Simulation summary

When NbHfPt₂S₈ in #12 is calculated with r²SCAN+SOC, the DOS within ~0.4 eV of EF is 0.232 states/eV per atom.

When SrZrTi₂O₇ in #5 is calculated with revTPSS, the electron effective mass is 2.06 m_e.

We ran DFT-r2SCAN on Li2TlAsS4 in I-42m (+0.5% biaxial strain in the (100) plane) and found that its theoretical smallest direct gap is 1.820 eV.

We ran DFT-HSE06 on WCo2Zn in P4/mmm and found that its DOS within ~0.2 eV of EF is 0.454 states/eV per atom, its Fermi velocity averaged over the Fermi surface is 6.376 10⁵ m/s, its GH is 124.7 GPa, its Hill-averaged Young's modulus is 316.6 GPa, its stiffness matrix element C11 is 429.3 GPa and its stiffness matrix element C12 is 122.6 GPa.

When Sn₄SiGe₃ in #160 (-1.5% strain applied along the [0001] axis) is calculated with DFT-r2SCAN, the DOS within ~0.2 eV of EF is 0.084 states/eV per atom, the E(ε) − E(0) is 2.205 meV/atom and the uniaxial tensile stress (negative in compression) is -1.555 GPa.

We ran rVV10 on C₁₈H₁₂ClN₃O₃ in #2 (under 2 GPa) and found that its average volume per atom is 9 Å³/atom. Experiment gives C18H12ClN3O3 (P-1) at ambient pressure a volume of 10.51 Å³/atom (293 K, diffraction).

When NpSe2 in P4/nmm is calculated with MACE-MPA-0 (machine-learned potential), the lowest zone-center optical phonon frequency (negative if imaginary) is 57.35 cm-1.

When Sc2Se3 in Fddd (-2% biaxial strain in the (001) plane) is calculated with DFT (LDA), the theoretical smallest direct gap is 0.363 eV. As measured, unstrained Sc2Se3 (Fddd) has a band gap of 2.13 eV.

When Mg₆Rh₂Pt in #164 is calculated with SOGGA11, the formation energy is -0.5 eV per atom.

We ran DFT-r2SCAN on CaC₂ in #139 (under 4 GPa) and found that its theoretical smallest direct gap is 2.441 eV.

When NbW2MoS8 in P3m1 (+1.2% uniaxial strain along [1-100]) is calculated with HSE12, the theoretical band gap is 0.0 eV.

We ran DFT-PBEsol on W3GaC2 in P63/mmc and found that its formation energy is 0.1 eV per atom.

We ran DFT-HSE06 on palmierite-type Ba₃Nb₂O₈ and found that its electron effective mass is 0.43 m_e.

When InGaAl₅As₇ in #160 (lattice parameters set to InGaAl₅P₇ values) is calculated with DFT (LDA), the theoretical band gap is 0.8 eV.

We ran rev-vdW-DF2 on BiAs2InSe2Te4 in Pm (-3% biaxial strain in the (001) plane) and found that its E(ε) − E(0) is 11.97 meV/atom and its average of the two in-plane principal stresses (tension taken as positive) is -2.270 GPa.

We ran HSE06+D3(BJ) on Zr₃Se₂ in #139 and found that its theoretical band gap is 0.0 eV.